Computed values

Calculations on tetragonal strontium hafnate with DFT (PBE) yield a volume of 13.9 Å^3/atom.

Calculations on STe<sub>2</sub>Zr<sub>3</sub> in R32, rhombohedral with DFT (r2SCAN) yield a shear modulus (VRH average) of 63.18 GPa, a Young's modulus (Voigt–Reuss–Hill average) of 158.9 GPa, a highest Γ-point phonon frequency of the simulation cell of 253.9 1/cm and an alloy formation enthalpy from the P-6m2 parent compounds ZrTe and ZrS of 117.4 meV/atom.

Calculations on the (11-20) surface of indium gallium nitride InGaN<sub>2</sub> in P3m1, trigonal (film thickness 8.3 Å) with DFT-LDA yield a calculated smallest valence-to-conduction band gap at the same k-point of 0.781 eV. When In0.5Ga0.5N (alloy, wurtzite, P63mc) is measured, the band gap is 1.75 eV (film, 295 K, optical absorption).

With DFT (PBE), we obtain for the (100) surface of Co-Cu compound CoCu in C2/m, monoclinic (film thickness 16.4 Å) an average nearest-neighbor distance of 2.439 Å, a slab thickness d between the centres of the outermost atoms of 14.53 Å and a shortest interatomic contact of 2.379 Å.

Calculations on Mg substituting for Ga (site 2 of 4) in Ga4N3P in P3m1 (1 in 16) with DFT (r2SCAN) yield an electronic density of states near the Fermi level (within about 0.4 eV) of 0.048 states/eV per atom.

With DFT (r2SCAN), we obtain for the (001) surface of nickel tin antimonide Ni<sub>3</sub>Sn<sub>2</sub>Sb<sub>2</sub> in C2/m, monoclinic (film thickness 5.0 Å) (remark: doubtful: it includes the strain energy of another functional's geometry) a γ<sub>surf</sub> of 0.43 J/m2.

With DFT (PBE), we obtain for titanium on the lutetium site in Lu-Co-Al compound Lu<sub>2</sub>CoAl<sub>8</sub> in Cmmm, orthorhombic (substitution level 1/6) an electronic density of states near the Fermi level (within about 0.4 eV) of 0.324 states/eV per atom.

Calculations on an ultrathin sheet of 1T-SSeSn (3L) with HSE06@PBE (remark: doubtful) yield an EA of 5.58 eV.

With r²SCAN+rVV10, we obtain for the (001) surface of hafnium tantalum carbide HfTa<sub>2</sub>C<sub>3</sub> in Immm, orthorhombic (film thickness 19.2 Å) an electronic density of states near the Fermi level (within about 0.2 eV) of 0.257 states/eV per atom.

With hybrid DFT (HSE06), we obtain for the magnesium cadmium oxide MgCd<sub>3</sub>O<sub>4</sub> in Cm, monoclinic a calculated smallest valence-to-conduction band gap at the same k-point of 1.669 eV.

With DFT (PBEsol), we obtain for the yttrium bismuth chloride Y<sub>3</sub>BiCl<sub>12</sub> in Im-3m, cubic a formation energy per atom of -1.95 eV per atom.

With BLYP, we obtain for CGe<sub>6</sub>Si<sub>8</sub>Sn in Cm, monoclinic (remark: doubtful: it includes the strain energy of another functional's geometry) an alloy formation enthalpy from the Pm parent compounds Si<sub>4</sub>Ge<sub>3</sub>Sn and Si<sub>4</sub>Ge<sub>3</sub>C of 23.33 meV/atom.

With DFT (r2SCAN), we obtain for a film with its surfaces parallel to the (001) planes of Co-Al compound CoAl<sub>6</sub> (≈13 Å thick, Al → Ti substitution at the outermost Al sites) a calculated bandgap of 0.00 eV.

Calculations on the (100) surface of zinc metasilicate in C2/m, monoclinic (film thickness 17.8 Å) with DFT (PBE) yield a γ<sub>surf</sub> of 1.57 J/m2.

With DFT (PBEsol), we obtain for the tungsten molybdenum boride WMoB<sub>2</sub> in I-4m2, tetragonal a unit-cell parameter a of 3.113 Å, a unit cell dimension c of 16.89 Å, a density of 12.23 g/cm^3, an average nearest-neighbor distance of 2.091 Å and a shortest interatomic contact of 1.874 Å.

With DFT (PBE), we obtain for PbSnSb2 in P-6m2 an electronic density of states near the Fermi level (within about 0.2 eV) of 0.308 states/eV per atom and an avg. Fermi velocity v<sub>F</sub> of 6.269 10⁵ m/s.